Compound, Space group, Case, Theory, Remark, Result, lab value
ZrNi4Cu, No. 216, "Pd substituting for Ni (PdNi), 1/16 substitution", r²SCAN, -, DOS near E_F (about ±0.4 eV) 0.649 states/eV per atom, -
HfTaSi, No. 129, "(100) surface plane, film 5.7 angstroms in thickness", HSE06, doubtful: it includes the strain energy of another functional's geometry, surface energy 2.7 J/m^2, -
La2IrPd, No. 225, "(110) surface plane, film 7.6 angstroms in thickness", r2SCAN+SOC, -, workfunction 3.0 eV, -
CsTiO6I, No. 149, -, HSEsol, -, calculated largest E_g near the Fermi energy 3.668 eV; calculated E_LUMO − E_HOMO 3.668 eV, -
Co2ZrSi2, No. 139, "In substituting for Si (InSi), 1/10 substitution", r²SCAN, -, DOS near E_F (about ±0.4 eV) 0.526 states/eV per atom, -
Ca3CuN2O, No. 123, "(110) surface plane, film 7.4 angstroms in thickness", r2SCAN+rVV10, -, workfunction 3.4 eV, -
L12 FePd3, -, "Rh substituting for Pd (RhPd), 1/24 substitution", r²SCAN, -, DOS near E_F (about ±0.4 eV) 0.712 states/eV per atom; spin polarization ratio near the Fermi energy -40.42 %; highest spin moment of any atom 3.564 μ_B, -
Pt7Cu5, No. 12, "(010) surface plane, film 12.1 angstroms in thickness", r²SCAN, -, workfunction 5.0 eV, -
Cs2Sb, No. 62, -, r2SCAN+D3(BJ)-ATM, -, volume per atom 48 Å³/atom, volume 46.27 Å³/atom (diffraction)
cubic Rb3Bi, No. 225, -, HSE06, -, ΔH_f -0.4 eV atom⁻¹, -
Mo2Co2Ni3Si8, No. 160, "Ge substituting for Si (GeSi) (site 6 of 8), 1/24 substitution", optB88-vdW, -, DOS near E_F (about ±0.4 eV) 0.456 states/eV per atom, -
BaIn2Te4, No. 125, "(101) surface plane, film 13.6 angstroms in thickness", HSE06, -, calculated bandgap 1.8 eV, -
Ga7As5Sb2, No. 1, "neutral Ga antisite on the Sb site (GaSb) (site 1 of 2), calculated in a cell of 28 atoms", r²SCAN, -, average outward relaxation of the first-neighbor shell around the defect -0.144 angstrom; maximum atomic displacement in the host lattice 0.174 angstrom, -
SrRu2O6, No. 162, "Al substituting for O (AlO), 16.7% Al doping", r²SCAN, doubtful: two programs disagree under PBEsol, 589 nm reflectivity 45.87 %; refractive index n (λ = 589 nm) 1.866; absorption index k at 589 nm 2.361; refractive index n (λ = 193 nm) 1.809; absorption index k at 193 nm 1.083, -
YPdAs, P4/nmm, "Sb substituting for As, 1 in 8", r²SCAN, -, energy of substitution 0.6 eV, -
PdAu8, No. 139, -, SOGGA, -, DOS near E_F (about ±0.2 eV) 0.298 states/eV per atom, -
HfMoO4, No. 65, "(100) surface plane, film 6.7 angstroms in thickness", r²SCAN, -, average distance from each atom to its closest neighbor 1.952 angstrom; separation of the film's two opposite outermost atomic planes 6.214 angstrom; minimum interatomic distance 1.860 angstrom, -
Pb6S5, C2/m, "Tl substituting for Pb (site 2 of 2), 1 in 18", PBEsol, -, DOS near E_F (about ±0.4 eV) 0.218 states/eV per atom, -
Ca2Zn4Ga3Si, No. 115, "neutral missing Ca atom (VCa), 30-atom supercell, referenced to the pure elements", BEEF-vdW, doubtful: it includes the strain energy of another functional's geometry, formation energy 2.7 eV, -
MnP-type nickel monosilicide, -, "(001) surface plane, film 8.3 angstroms in thickness", PBEsol, -, workfunction 4.4 eV, NiSi (Pnma): work function 4.84 eV (approximate value)
Sr3IrN3, No. 176, "O substituting for N (ON), 1/12 substitution", TM, doubtful: it includes the strain energy of another functional's geometry, energy of substitution -2.9 eV, -
ZnGa2SiAs4, I-42m, -, HSE06, -, calculated bandgap 1.6 eV, -
mercury(II) selenide, No. 62, "freestanding sheet, N = 3 layers", LDA, -, conduction band minimum below the vacuum level 4.9 eV, -
RbNa2Bi, No. 59, -, r²SCAN, doubtful: the gap is so narrow that the bands may be inverted, electron effective mass 0.07 mₑ, -
Sr3AgIn, No. 63, "(001) surface plane, film 11.3 angstroms in thickness", PBEsol, -, surface energy 0.5 J/m^2, -
CuI2Br, No. 11, -, LDA, -, B_0 28 GPa, -
Rb2MgMnF6, No. 123, "neutral missing Rb atom (VRb), calculated in a cell of 30 atoms", r2SCAN+rVV10, not the ground state, calculated largest E_g near the Fermi energy 2.672 eV; calculated E_LUMO − E_HOMO 0.139 eV, -
Ba2YO3F, No. 129, "Sr substituting for Ba (SrBa) (5-fold site), 1/8 substitution", PBEsol, -, energy of substitution 0.1 eV, -
ZrPdSn, No. 62, "(010) surface plane, film 9.0 angstroms in thickness", HSE06, -, workfunction 4.4 eV, -
Ge11Si5, Cm, "Sb substituting for Ge (site 2 of 11), 4.55% Sb", HSE06, -, calculated largest E_g near the Fermi energy 0.887 eV; calculated E_LUMO − E_HOMO 0.000 eV, -
Sr2CaWN4, No. 31, "Ta substituting for W (TaW), 1/4 substitution", r2SCAN+D3(BJ), -, energy of substitution 0.7 eV, -
LiLa2FeO6, No. 148, -, r²SCAN, not the ground state, cell parameter a 5.446 angstrom; length of lattice vector c 13.09 angstrom, -